Compound  Space group  Method  Result  experiment
K₃Mg₂PCl₄  R3̄m  HSE  calculated Eg 3.4 eV  -
Ta₄PtB₄  Pmmn  GGA-PBE  ρ_calc 14.99 g/cm^3; E_compound − E_competing phases 9 meV/atom; cohesive energy of the solid 7.79 eV/atom; D(EF) 0.27 per eV per atom  -
Cs₃LaI₆  P4₂/m  HSE  calculated minimum direct energy gap 4.27 eV  -
NiTeO₄  P2/c  r²SCAN  rigidity modulus 86 GPa; elastic modulus (E) 221 GPa  -
Li4Sn  Imma  r²SCAN  V/N 19 Å³/atom  -
Mn3Cr2I12  R-3  r2SCAN+U+rVV10  net magnetization 1.2 μ_B/atom  -
Sr₄ZnBeIr₂O₁₂  P1̄  r²SCAN  V/N 12 Å³/atom  -
K₂Ni₂F₉  P1  r2SCAN+U  net magnetization 0.1 μ_B/atom  -
TlZr2O5F  Cm  r2SCANh  V/N 12 Å³/atom  -
RbAu₃Br₄  C2/m  r2SCAN+rVV10  formation enthalpy -0.5 eV/atom  -
K2Tl2Al3F13  P2/m  r2SCAN+rVV10  ρ_calc 4.85 g/cm^3; E_compound − E_competing phases 23 meV/atom; cohesive energy of the solid 4.85 eV/atom  -
manganese(III) oxychloride  Pmmn  r2SCAN+rVV10  ρ_calc 3.67 g/cm^3; E_compound − E_competing phases 80 meV/atom; cohesive energy of the solid 4.33 eV/atom; D(EF) 0.29 per eV per atom  -
CsTiBr3  P63/mmc  r2SCAN+U+rVV10  spin polarisation of the current along its most favourable direction 0.0 %; largest altermagnetic band splitting 0.00 eV; average AM spin splitting 0.000 eV  -
CuAlF₅  Pmma  r²SCAN  calculated Eg 1.4 eV  -
Ca6Au5P7  P-62m  r²SCAN  net magnetization 0.0 μ_B/atom  -
Sr₂Cu₃O₄Cl₂  I4/mmm  r2SCAN+rVV10  V/N 17 Å³/atom  volume = 17.07 Å³/atom (diffraction)